TlCu3S2 (C2/m): calculated and measured properties

Formation energy
- experiment: -145.8 kJ/mol, or -0.2519 eV/atom (formation enthalpy, 298 K, EMF)
- experiment: -159 kJ/mol, or -0.275 eV/atom (formation enthalpy, 298 K, EMF)
- calculated, r2SCAN: -0.29 eV/atom
- calculated, HSE06: -0.334 eV/atom
- calculated, BEEF-vdW: -0.263 eV/atom
- calculated, the RPA on formation and cohesion (on r2SCAN's orbitals): -0.33 eV/atom
- calculated, r2SCAN+rVV10: -0.288 eV/atom
- calculated, PBEsol: -0.239 eV/atom
- calculated, PET-MAD-S 1.6 (machine-learned potential): -0.326 eV/atom
- calculated, PET-OMat-S (machine-learned potential): -0.227 eV/atom
- calculated, LDA: -0.32 eV/atom